B1 RbF by PET-OMAD-S (machine-learned potential) (remark: without LO-TO splitting) → highest optical phonon frequency at Γ 146 cm^-1 [experiment: highest zone-centre phonon = 156 cm⁻¹ (far-infrared reflection)]
Hf2Li (I4/mmm) by DFT-PBE (remark: without LO-TO splitting) → highest optical phonon frequency at Γ 367 cm^-1
SiO2 (Cc), at 3 GPa by DFT-PBEsol (remark: without LO-TO splitting) → highest optical phonon frequency at Γ 1249 cm^-1 [experiment: SiO2 (P42/mnm) at ambient pressure: highest zone-centre phonon = 966.2 cm⁻¹ (Raman)]
InAl2NAs2 (I-4m2), -1% (001) biaxial strain by DFT-PBEsol (remark: without LO-TO splitting) → highest optical phonon frequency at Γ 444 cm^-1
ZrHfO4 (I41/a) by PET-OMAD-S (machine-learned potential) (remark: without LO-TO splitting) → highest optical phonon frequency at Γ 691 cm^-1
hcp Ag (P63/mmc) by CHGNet 0.3.0 (machine-learned potential) (remark: without LO-TO splitting) → highest optical phonon frequency at Γ 122 cm^-1
NaCl-type YS, uniaxial ε_[110] = +2%, ε⊥ = 0 by DFT-PBEsol (remark: without LO-TO splitting) → highest optical phonon frequency at Γ 299 cm^-1
LaB6 (Pm-3m) by DFT-PBEsol (remark: without LO-TO splitting) → highest optical phonon frequency at Γ 1293 cm^-1 [experiment: highest zone-centre phonon = 1234 cm⁻¹ (powder, Raman scattering)]